First-principles data

| formula | space group | system | expt. | theory | remark | result |
|---|---|---|---|---|---|---|
| tetragonal Ta₅W₄Ru intermetallic | P4/mmm | - | - | SevenNet-0 (machine-learned potential) | - | incompressibility 251 GPa |
| tetragonal V₂MoFe intermetallic | P4/mmm | neutral vanadium vacancy, 32-atom cell | - | vdW-DF2 | - | density of states within about 0.4 eV of the Fermi energy 0.870 states/eV per atom |
| tetragonal BaPdGe₃ (barium palladium germanide) | I4mm | (100) surface plane, 4.5 Å film | - | GGA-PBEsol | - | WF 3.74 eV |
| MnCo | P-3m1 | - | - | HSE06 hybrid DFT | - | computed E_gap 0.00 eV |
| tetragonal ZnBa₃N₂O | P4/mmm | nitrogen-site phosphorus, 1 in 8 | - | PET-OMat-S+D3(BJ) (machine-learned potential) | - | substitution energy -0.03 eV |
| orthorhombic V₃GaC (vanadium gallium carbide) | Cmcm | (110) surface plane, 5.7 Å film | - | GGA-PBEsol | - | WF 3.76 eV |
| rhombohedral ScInTe₂ (scandium indium telluride) | R3m | tellurium-site bismuth (site 1 of 2), 1 in 14 | - | PET-OMat-S (machine-learned potential) | - | substitution energy 1.62 eV |
| orthorhombic CsAgCl₂ (cesium silver chloride) | Cmcm | (001) surface plane, 11.1 Å film | - | HSE06 hybrid DFT | - | electron affinity (EA) 2.32 eV |
| Al2B3As3Sb2 | C2 | Ge substituting for Al (site 2 of 2), 1 in 10 | - | r2SCAN meta-GGA | - | density of states within about 0.4 eV of the Fermi energy 0.186 states/eV per atom |
| pyrite-type PdSe₂ | - | palladium-site molybdenum, 1 in 8 | - | AM05 | doubtful: it includes the strain energy of another functional's geometry | substitution energy -0.22 eV |
| CsCl-type NpAs(110) slab | - | 12.1 Å film | - | GGA-PBEsol | - | WF 3.79 eV |
| Ba2CdTeO6 | Fm-3m | - | Ba2CdTeO6 (I4/m): band gap = 3.3 eV (powder, diffuse reflectance) | HISS+SOC | - | computed smallest valence-to-conduction band gap at the same k-point 4.009 eV |
| Hf₂AlB₆ (hafnium aluminum boride) | - | (10-10) film, about 9 Å thick ({11-20} on the underlying hexagonal axes), with Nb for the outermost Hf | - | GGA-PBEsol | - | mean NN distance 1.958 Å; thickness d from the bottommost to the topmost atom 7.635 Å; separation between a replacement atom and the closest atom in the rest of the thin film 2.397 Å |
| gamma-Ge₃N₄ | - | germanium-site rhenium (6-fold site), 1 in 12 | - | GGA-PBEsol | - | substitution energy 1.86 eV |
| monoclinic Ta₄WC₅ (tantalum tungsten carbide) | C2/m | (100) surface plane, 4.5 Å film | - | vdW-DF-cx | doubtful | density of states within about 0.2 eV of the Fermi energy 0.488 states/eV per atom |
| tetragonal Ga₂SnBi₂ intermetallic | I4/mmm | tin-site lead, 1 in 5 | - | GGA-PBEsol | - | density of states within about 0.4 eV of the Fermi energy 0.533 states/eV per atom |
| Ca3Ga4Al2 | C2/m | neutral Ga vacancy (4-fold site), 27-atom cell, from the pure elements | - | r2SCAN meta-GGA | - | formation energy 1.53 eV |
| hexagonal Ti₅Sn₃O (titanium tin oxide) | P6₃/mcm | neutral tin-on-titanium antisite defect (8-fold site), 36-atom cell, from the pure elements | - | GGA-PBEsol | - | formation energy 2.46 eV |
| monoclinic Sn₄Pb₄Se₂Te₃S₃ | C2/m | - | - | PET-OMAD-S (machine-learned potential) | - | formation energy per atom -0.41 eV/atom |
| cubic Mn₅Cr₃Co₄Ge₄ (manganese chromium cobalt germanide) | P4̄3m | - | - | DFT-LDA | doubtful | magnetic moment 0.57 μ_B/atom |
| orthorhombic CoNi₂Te₂ (cobalt nickel telluride) | Ibam | - | - | MS-B86bl | - | density of states within about 0.2 eV of the Fermi energy 0.512 states/eV per atom |
| CaMg2Bi2 | Fmmm | - | - | GGA-PBEsol | - | density of states within about 0.4 eV of the Fermi energy 0.177 states/eV per atom |
| tetragonal Nb₅SiAs₂ | I4/mcm | - | - | PET-MAD-S 1.6 (machine-learned potential) | - | elastic stiffness constant C44 59.27 GPa; ν_VRH 0.285; polycrystalline longitudinal sound velocity 5.839 km s⁻¹; transverse elastic wave velocity in the polycrystal 3.202 km s⁻¹; θD from elastic constants 419.4 K |
| tetragonal BaTiRhP₂ (barium titanium rhodium phosphide) | I4̄m2 | (100) surface plane, 7.9 Å film | - | HSE06 hybrid DFT | - | computed E_gap 0.00 eV |
| tetragonal SrIr₄Ga₂Ge₄ (strontium iridium gallium germanide) | I4̄2m | - | - | HISS | - | computed smallest valence-to-conduction band gap at the same k-point 0.822 eV |
| tetragonal WIr₈ intermetallic | I4/mmm | (001) surface plane, 3.8 Å film | - | HSE06 hybrid DFT | - | WF 5.67 eV |
| Pt2SnSb3 | Pm | neutral Sb vacancy (site 3 of 3), 24-atom cell, from the pure elements | - | HSE06 hybrid DFT | doubtful: it includes the strain energy of another functional's geometry | formation energy 3.14 eV |
| cubic LiScAuAl intermetallic | F4̄3m | (110) surface plane, 6.8 Å film | - | r2SCAN meta-GGA | - | surface energy per unit area 1.36 J m⁻² |
| trigonal CdBiSb (cadmium bismuth antimonide) | P3m1 | (112̄0) surface plane, 10.6 Å film | - | GGA-PBEsol | - | WF 4.34 eV |
| cubic Ba₂NbSnO₆ (barium niobium tin oxide) | Fm3̄m | - | - | SevenNet-0 (machine-learned potential) | - | V/N 15.0 Å3/atom |
| monoclinic CdHgZn₂Te₄ (cadmium mercury zinc telluride) | Cm | (010) surface plane, 4.4 Å film | - | r2SCAN meta-GGA | - | surface energy per unit area 0.18 J m⁻² |
| Pt6Ga8Si | R-3 | (10-11) surface, 11.7 Å film | - | HSE12s | - | computed E_gap 0.00 eV |